Computed values

DFT-r2SCAN run on Ti8N5 in P-4m2 finished: elongation of the equilibrium crystal habit = 1.01, particle flatness (Wulff model) = 1, percentage of total facet area from the dominant form in the equilibrium morphology = 65 %, area-averaged γ of the equilibrium crystal shape (ECS) = 1.828 J/m2, formation energy at a particle size of 5 nm = -1.388 eV atom⁻¹
DFT-r2SCAN run on AuGa in Pnma finished: mean atomic volume = 18 A^3/atom; vs experiment: volume = 17.14 Å³/atom (diffraction)
DFT-r2SCAN run on Mg2MnWO6 in R3 finished: formation enthalpy = -2.6 eV atom⁻¹
G0W0 with the Wannier-Mott model (from r²SCAN) run on rutile GeO2 (remark: with the binding by the Wannier-Mott model) finished: calculated G0W0+BSE optical gap = 4.12 eV, lowest direct excitonic transition energy from G₀W₀ and the Bethe–Salpeter equation = 4.12 eV; vs experiment: optical gap = 5.35 eV (rutile, direct-allowed transition)
r²SCAN+rVV10 run on MgInGaTe4 in I-4 finished: G-modulus = 16 GPa, modulus of elasticity in tension = 42 GPa
DFT-r2SCAN run on SrGa2 in P6/mmm finished: mean atomic volume = 26 A^3/atom
r²SCAN+rVV10 run on Dy5Bi4Te in I4/m finished: density = 9.73 g/cc, energy relative to competing phases = 0 meV per atom, total density of states (TDOS) at E_F = 0.22 per eV per atom
G0W0 from r²SCAN run on ScAsTe in Pnma finished: one-shot GW band gap = 0.62 eV